h-BN (-2.4% uniaxial strain parallel to [11̄00]) was studied in rev-vdW-DF2, where its lattice constant a equals 2.469 Å, its lattice constant c equals 6.538 Å, its density equals 2.354 g/cm³, its mean distance to the nearest neighbour equals 1.425 Å, its shortest distance from B to its first shell of neighbours equals 1.425 Å and its longest distance from B to its first shell of neighbours equals 1.442 Å. In the lab, unstrained BN (h-BN, P63/mmc) shows a = 2.504, c = 6.66 Å (298 K, X-ray structural analysis). In the lab, unstrained BN (hexagonal, P63/mmc) shows a density of 2.2 g/cm³.
Within PBE, bcc Ni is found to have a lattice constant a of 2.801 Å, a density of 8.872 g/cm³ and a mean distance to the nearest neighbour of 2.426 Å. Measurements on Ni (bcc, Im-3m) find a = 2.82 Å (film, for GaAs(001), epitaxial on GaAs(001), grown at 170 K). Measurements on Ni (fcc, Fm-3m) find a density of 8.91 g/cm³ (298 K).
Fe₂SrGeO₆ (P4/mmm, No. 123) (at a pressure of 2 GPa) was studied in PBEsol, where its lattice constant a equals 3.733 Å, its lattice constant c equals 7.432 Å, its density equals 5.898 g/cm³, its mean distance to the nearest neighbour equals 2.008 Å and its mean distance from the Fe site to its 6 nearest neighbours equals 1.864 Å.
CoBiTe (P2/m) (+2.4% uniaxial strain along [100]) was studied in PBE, where its lattice constant a equals 5.656 Å, its lattice constant b equals 3.811 Å, its lattice constant c equals 6.398 Å, its density equals 9.548 g/cm³, its mean distance to the nearest neighbour equals 2.591 Å and its shortest distance from Bi to its first shell of neighbours equals 2.668 Å.
Within PBE, Cd5S3Se2 (R3m) is found to have a lattice constant a of 4.269 Å, a lattice constant c of 52.35 Å, a density of 4.921 g/cm³ and a mean distance to the nearest neighbour of 2.590 Å.
AlSc₂N₃ (Immm, No. 71) was studied in PBEsol, where its lattice constant a equals 3.057 Å, its lattice constant b equals 4.410 Å, its lattice constant c equals 9.146 Å, its density equals 4.280 g/cm³ and its mean distance to the nearest neighbour equals 2.125 Å.
Within PBEsol, YSc₂N₃ (P3̄m1, No. 164) (-1% equibiaxial strain in (0001)) is found to have a lattice constant a of 3.224 Å, a lattice constant c of 8.013 Å, a density of 5.085 g/cm³, a mean distance to the nearest neighbour of 2.275 Å, a shortest distance from Y to its first shell of neighbours of 2.356 Å and a longest distance from Y to its first shell of neighbours of 2.356 Å.
Within PBEsol, Mg6ZnO7 (R-3m) (-2.25% biaxial strain in the (10-10) plane) is found to have a lattice constant a of 2.995 Å, a lattice constant c of 49.96 Å, a density of 4.222 g/cm³, a mean distance to the nearest neighbour of 2.068 Å, a shortest distance from Mg to its first shell of neighbours of 2.058 Å and a longest distance from Mg to its first shell of neighbours of 2.118 Å.
Al4P2AsSb (Pmm2) (at 6 GPa) was studied in PBE, where its lattice constant a equals 3.956 Å, its lattice constant b equals 7.928 Å, its lattice constant c equals 5.588 Å, its density equals 3.473 g/cm³, its mean distance to the nearest neighbour equals 2.393 Å and its shortest distance from Al to its first shell of neighbours equals 2.362 Å.
Within PBEsol, Ti2Ru4IrAl3 (P4mm) is found to have a lattice constant a of 3.019 Å, a lattice constant c of 14.98 Å, a density of 9.400 g/cm³ and a mean distance to the nearest neighbour of 2.590 Å.
ZnMgO₂ (P6̄m2, No. 187) (-0.8% uniaxial strain parallel to [0001]) was studied in PBEsol, where its lattice constant a equals 3.484 Å, its lattice constant c equals 4.247 Å, its density equals 4.527 g/cm³, its mean distance to the nearest neighbour equals 2.011 Å, its shortest distance from O to its first shell of neighbours equals 2.011 Å and its longest distance from O to its first shell of neighbours equals 2.123 Å.
Al3B3N4P2 (Amm2) was studied in PBE+D3(BJ), where its lattice constant a equals 6.281 Å, its lattice constant b equals 3.057 Å, its lattice constant c equals 16.19 Å, its density equals 2.471 g/cm³ and its mean distance to the nearest neighbour equals 1.620 Å.
Within PBEsol, CdS (P63mc) (at 12 GPa) is found to have a lattice constant a of 3.924 Å, a lattice constant c of 12.84 Å, a density of 5.606 g/cm³, a mean distance to the nearest neighbour of 2.404 Å and a mean distance from the Cd site to its 4 nearest neighbours of 2.404 Å. In experiments on CdS (hexagonal, P63mc) at ambient pressure, the density is 4.8 g/cm³.
Ta₂O₅ (Cmmm, No. 65) (+2% equibiaxial strain in (100)) was studied in PBEsol, where its lattice constant a equals 3.793 Å, its lattice constant b equals 13.28 Å, its lattice constant c equals 3.943 Å, its density equals 7.390 g/cm³, its mean distance to the nearest neighbour equals 1.950 Å and its shortest distance from Ta to its first shell of neighbours equals 1.916 Å. Experiment gives unstrained Ta2O5 (phase not stated) a density of 8.2 g/cm³ (printed as specific gravity).
Re₃MoS₄Te₄ (R3m, No. 160) (+3% equibiaxial strain in (0001)) was studied in PBE, where its lattice constant a equals 7.386 Å, its lattice constant c equals 17.50 Å, its density equals 7.794 g/cm³, its mean distance to the nearest neighbour equals 2.523 Å, its shortest distance from S to its first shell of neighbours equals 2.350 Å and its longest distance from S to its first shell of neighbours equals 2.361 Å.
Within r2SCAN, cubic perovskite BaGeO₃ (Pm3̄m, No. 221) (optimized from Pm-3m input geometry) is found to have a lattice constant a of 3.921 Å, a density of 7.108 g/cm³, a mean distance to the nearest neighbour of 2.123 Å and a shortest distance from Ba to another atom of 2.772 Å. Measurements on BaGeO3 (hexagonal) find a density of 4.73 g/cm³.
Pt₂PdTe₃ (Cmc2₁, No. 36) was studied in PBE, where its lattice constant a equals 4.228 Å, its lattice constant b equals 22.12 Å, its lattice constant c equals 5.681 Å, its density equals 10.99 g/cm³ and its mean distance to the nearest neighbour equals 2.785 Å.
BiSb3SeTe5 (Cm) (-3% biaxial strain in the (001) plane) was studied in r2SCAN+D3(BJ), where its lattice constant a equals 7.164 Å, its lattice constant b equals 4.137 Å, its lattice constant c equals 21.29 Å, its density equals 6.841 g/cm³, its mean distance to the nearest neighbour equals 2.993 Å and its shortest distance from Te to its first shell of neighbours equals 2.961 Å.
Within PBE, Ti3Nb2N5 (R-3m) is found to have a lattice constant a of 3.041 Å, a lattice constant c of 37.76 Å, a density of 6.582 g/cm³, a mean distance to the nearest neighbour of 2.149 Å, a shortest distance from Nb to its first shell of neighbours of 2.199 Å and a longest distance from Nb to its first shell of neighbours of 2.209 Å.
Within PBEsol, TaTiSiGe (Pmmm, No. 47) (+1.5% equibiaxial strain in (001)) is found to have a lattice constant a of 3.627 Å, a lattice constant b of 4.660 Å, a lattice constant c of 7.413 Å, a density of 8.736 g/cm³, a mean distance to the nearest neighbour of 2.578 Å and a shortest distance from Ta to its first shell of neighbours of 2.621 Å.
Within PBE, LuY₃O₆ (R3, No. 146) (+3.6% equibiaxial strain in (0001)) is found to have a lattice constant a of 5.968 Å, a lattice constant c of 14.61 Å, a density of 5.943 g/cm³, a mean distance to the nearest neighbour of 2.274 Å, a shortest distance from Y to its first shell of neighbours of 2.287 Å and a longest distance from Y to its first shell of neighbours of 2.389 Å.
Within PBE, AlZnCuAs₂ (Pmmm, No. 47) is found to have a lattice constant a of 3.706 Å, a lattice constant b of 3.827 Å, a lattice constant c of 7.102 Å, a density of 5.041 g/cm³ and a mean distance to the nearest neighbour of 2.566 Å.
Bi2TiAlO6 (Amm2) (+1% uniaxial strain along [010]) was studied in PBEsol, where its lattice constant a equals 7.700 Å, its lattice constant b equals 5.533 Å, its lattice constant c equals 5.583 Å, its density equals 8.222 g/cm³, its mean distance to the nearest neighbour equals 1.957 Å and its shortest distance from O to its first shell of neighbours equals 1.866 Å.
Ge₅Si (P3̄m1, No. 164) (-1% equibiaxial strain in (0001)) was studied in r2SCAN, where its lattice constant a equals 3.924 Å, its lattice constant c equals 19.70 Å, its density equals 4.948 g/cm³, its mean distance to the nearest neighbour equals 2.412 Å, its shortest distance from Si to its first shell of neighbours equals 2.402 Å and its longest distance from Si to its first shell of neighbours equals 2.408 Å.
Within r2SCAN, Y3Au3Sb4 (I-43d) is found to have a lattice constant a of 9.906 Å, a density of 9.189 g/cm³, a mean distance to the nearest neighbour of 2.858 Å, a shortest distance from Sb to its first shell of neighbours of 2.783 Å and a longest distance from Sb to its first shell of neighbours of 2.783 Å. Experimentally, it has a = 9.818 Å (diffraction) and a density of 9.35 g/cm³ (directly measured density).
Pb2ZrTiO6 (I4mm) (+1% biaxial strain in the (001) plane) was studied in PBEsol, where its lattice constant a equals 5.717 Å, its lattice constant c equals 8.208 Å, its density equals 8.039 g/cm³, its mean distance to the nearest neighbour equals 2.055 Å, its shortest distance from Zr to its first shell of neighbours equals 1.939 Å and its longest distance from Zr to its first shell of neighbours equals 2.296 Å.
Zn₃CdO₄ (Cm, No. 8) (+2.4% equibiaxial strain in (001)) was studied in PBEsol, where its lattice constant a equals 12.46 Å, its lattice constant b equals 3.381 Å, its lattice constant c equals 5.659 Å, its density equals 5.955 g/cm³, its mean distance to the nearest neighbour equals 2.004 Å and its shortest distance from Zn to its first shell of neighbours equals 1.963 Å.
anti-Ruddlesden-Popper Sr₄P₂O (+4.5% equibiaxial strain in (001)) was studied in PBE, where its lattice constant a equals 5.042 Å, its lattice constant c equals 15.68 Å, its density equals 3.570 g/cm³, its mean distance to the nearest neighbour equals 2.724 Å, its shortest distance from P to its first shell of neighbours equals 2.998 Å and its longest distance from P to its first shell of neighbours equals 3.626 Å. As measured, unstrained Sr4P2O (I4/mmm) has a = 4.794 Å.
Within PBEsol, Pr2CuO4 (I4/mmm) is found to have a lattice constant a of 3.910 Å, a lattice constant c of 11.71 Å, a density of 7.594 g/cm³, a mean distance to the nearest neighbour of 2.158 Å, a shortest distance from Pr to its first shell of neighbours of 2.310 Å and a longest distance from Pr to its first shell of neighbours of 2.589 Å. Experiment gives it a = 3.948 Å (T', single crystal).
Within PBE, W₂GeSi₃ (Imma, No. 74) (at a pressure of 6 GPa) is found to have a lattice constant a of 4.563 Å, a lattice constant b of 9.138 Å, a lattice constant c of 7.903 Å, a density of 10.57 g/cm³, a mean distance to the nearest neighbour of 2.597 Å and a shortest distance from W to its first shell of neighbours of 2.581 Å.
Mn₂Rb₄Cs₂O₅ (C2/m, No. 12) was studied in PBE+U, where its lattice constant a equals 7.373 Å, its lattice constant b equals 12.48 Å, its lattice constant c equals 7.308 Å and its β of the conventional cell equals 91.20 °.
LaNiIn3 (Pm-3m) was studied in PBE, where its lattice constant a equals 7.032 Å.